## hexagonal BN, -4.5% equibiaxial strain in (0001), other strain components zero
HSE06@PBE results
computed smallest direct gap: 5.289 eV
lab value: BN (hexagonal (layered), P63/mmc): smallest direct gap = 6.42 eV (film, 300 K, photocurrent excitation spectroscopy)

## Al2 La1 O6 Y1 in P-3m1, No. 164
MACE-MPA-0 (machine-learned potential) results
elastic constant C44: 114.7 GPa
Poisson's ratio (Hill average): 0.389

## Ge5 Te6 in R-3m, No. 166, +2% equibiaxial strain in (0001), other strain components zero
rev-vdW-DF2 results
density of states within about 0.4 eV of the Fermi level: 0.554 states/eV per atom
energy relative to the unstrained cell: 6.784 meV/atom
mean in-plane stress, positive in tension: 1.780 GPa

## TaPdNi2 in P4/mmm, on the lattice of TaFeNi2
PBEsol+SOC results
net moment: 0.00 μB/atom

## Ba2CaSb2 in P-3m1
DFT-LDA results
lowest optical phonon at the zone centre (negative if imaginary): 57.44 cm⁻¹

## CdI2-type PdTe2, +2.25% [0001]/[1-100] shear strain
DFT (PBEsol) results
density of states within about 0.2 eV of the Fermi level: 0.490 states/eV per atom
mean Fermi velocity: 6.377 10⁵ m/s
energy relative to the unstrained cell: 0.808 meV/atom
shear stress: 0.545 GPa

## AgMnSnSe4 in Imma
DFT (PBEsol) results
lattice constant a: 7.502 Å
lattice constant b: 7.799 Å
lattice constant c: 10.95 Å
density: 6.197 g/cm³
mean distance to the nearest neighbour: 2.515 Å

## Ga6 Mo1 in Fm-3m, No. 225
PET-OMat-S (machine-learned potential) results
energy of formation: 0.02 eV/atom

## La2Cu2PbSn in P-6m2, +1.6% biaxial strain in the (0001) plane
DFT (r2SCAN) results
volume: 25.9 Å³/atom

## Bi2 O6 Te1 in Cmce, No. 64, external pressure of 6 GPa
DFT (r2SCAN) results
lattice constant a: 5.324 Å
lattice constant b: 16.17 Å
lattice constant c: 5.353 Å
density: 9.243 g/cm³
mean distance to the nearest neighbour: 2.049 Å
shortest distance from Te to its first shell of neighbours: 1.858 Å

## ordered CrTeBr0.5I0.5 in Pmm2, No. 25, ferromagnetic
MS0 results
net moment: 1.00 μB/atom

## O1 Zn1 in R3m, No. 160, -3% equibiaxial strain in (10-10), other strain components zero
DFT (PBEsol) results
mean electron mass: 0.14 m_e
lab value: unstrained O1 Zn1 (phase not stated): electron mass = 0.24 m_e (single crystal, bare mass, above LO phonon frequency, Faraday effect)

## Ti3Mo4 in I4/mmm, +1.6% biaxial strain in the (001) plane
DFT (PBEsol) results
volume: 15.8 Å³/atom

## Cu3Au-type Pt3Sn, under uniaxial strain of +2% in the [111] direction, other dimensions fixed
DFT (PBEsol) results
density of states within about 0.2 eV of the Fermi level: 0.312 states/eV per atom
mean Fermi velocity: 2.981 10⁵ m/s
energy relative to the unstrained cell: 6.202 meV/atom
uniaxial stress, positive in tension: 6.046 GPa

## C20H16Br2 in P-1, +1.5% biaxial strain in the (001) plane, other dimensions held
HSE06+D3 results
mean electron mass: 1.74 m_e

## Ga5 N4 Sb1 in R3m, No. 160
DFT (PBEsol) results
density of states within about 0.2 eV of the Fermi level: 0.113 states/eV per atom

## Al1 Mg2 Rh1 in P6_3/mmc, No. 194
DFT (PBEsol) results
bulk modulus: 88 GPa

## B1 Ir3 Zr1 in Pm-3m, No. 221
PET-OMat-S (machine-learned potential) results
bulk modulus: 250 GPa

## Sc3CoPt2 in P4/mmm, at 8 GPa
LDA (VWN) results
remark: doubtful
net moment: 0.02 μB/atom

## InB2N2As in Fmm2
r2SCAN+rVV10 results
density: 4.944 g/cm³
mean distance to the nearest neighbour: 1.672 Å
lattice constant a: 6.235 Å
lattice constant b: 10.14 Å
lattice constant c: 5.085 Å
mean distance from the In site to its 2 nearest neighbours: 2.203 Å

## Co5 Si1 in P-62m, No. 189
DFT (r2SCAN) results
remark: doubtful: it includes the strain energy of another functional's geometry
energy of formation: -0.10 eV/atom

## ordered Cd0.2Hg0.8S in I-4, No. 82
DFT (PBEsol) results
energy of formation: -0.26 eV/atom

## Mo1 Nb2 P5 Ta2 in P-6m2, No. 187, P-6m2 atomic arrangement with 7% mixed pairs
DFT (r2SCAN) results
volume: 15.6 Å³/atom

## Cd2 In3 V1 Zn1 in C2/m, No. 12
SevenNet-l3i5 (machine-learned potential) results
remark: without LO-TO splitting
top optical phonon: 171 cm-1